Calculated properties

| Compound | Symmetry | Functional | V/N [Å^3/atom] | measured |
|---|---|---|---|---|
| NaTaO2 | P-6m2 | HSE06 | 10.9 | - |
| EuIF | R-3m | r2SCAN+rVV10 | 28.2 | - |
| LiMnO2 | I41/a | r2SCAN | 9.1 | LiMnO2 (Pmmn): volume = 9.23 Å³/atom (diffraction) |
| KLi2MnF6 | R-3 | r2SCAN+U | 12.2 | - |
| Li3FeF6 | R3 | r2SCAN+U | 9.8 | - |
| Cs2SnF6 | P-3m1 | r2SCAN | 19.2 | - |
| Gd4Zr3O12 | P-1 | r2SCAN | 13.7 | - |
| Mg3SbAs | C2/m | r2SCAN+rVV10 | 26.8 | - |
| Be11CP6 | R3 | r2SCAN+rVV10 | 12.1 | - |
| Zr4AlAs | I4mm | r2SCAN | 20.3 | - |
| KZn3InO5 | P2_1/m | r2SCAN | 12.5 | - |
| scheelite-type SrZnF4 | - | r2SCAN+rVV10 | 14.1 | volume = 14.42 Å³/atom (diffraction) |
| ZrTaIr2 | Cmcm | PBE | 17.8 | - |
| CsBiF6 | Fm-3m | r2SCAN | 31.0 | CsBiF6 (R-3): volume = 18.78 Å³/atom (diffraction) |
| CsBaLuI6 | R3 | PBE | 54.8 | - |
| Fe2Co2Al | R-3m | r2SCAN | 11.6 | - |
| NaBaIrH6 | F-43m | r2SCAN | 13.1 | - |
| Fr3NiCl5 | C2/m | r2SCAN+U | 36.0 | - |
| SrO | P63/mmc | HSE06 | 17.0 | SrO (Fm-3m): volume = 17.18 Å³/atom (diffraction) |
| CoCrS2 | R-3m | PBE | 14.4 | - |
| LaY3P4 | C2/m | r2SCAN+rVV10 | 23.9 | - |
| HfTiRh2Sb2 | I-42d | r2SCAN | 19.8 | - |
| Ce2GdTh5 | I4mm | r2SCAN | 31.6 | - |
| CsBaPS4 | Pnma | r2SCAN+rVV10 | 28.4 | - |
| rhombohedral CsPbF3 | - | PBE | 23.3 | volume = 21.84 Å³/atom (diffraction) |
| Sr2Pb2CoO7 | P-42_1m | r2SCAN | 17.2 | - |
| CrNb2Se4 | C2/m | PBE | 19.8 | volume = 19.17 Å³/atom (diffraction) |
| Ba2As | P-3m1 | r2SCAN | 54.3 | Ba2As (I4/mmm): volume = 38.07 Å³/atom (diffraction) |
| USb2O6 | C2/m | r2SCAN | 15.3 | volume = 14.96 Å³/atom (diffraction) |
| Ca2Zn2P2Te | R-3m | r2SCAN+rVV10 | 22.2 | - |
| Cs2KCuF6 | Fm-3m | PBE | 19.1 | - |
| Ba3Al2P4 | C2/c | r2SCAN+rVV10 | 27.6 | - |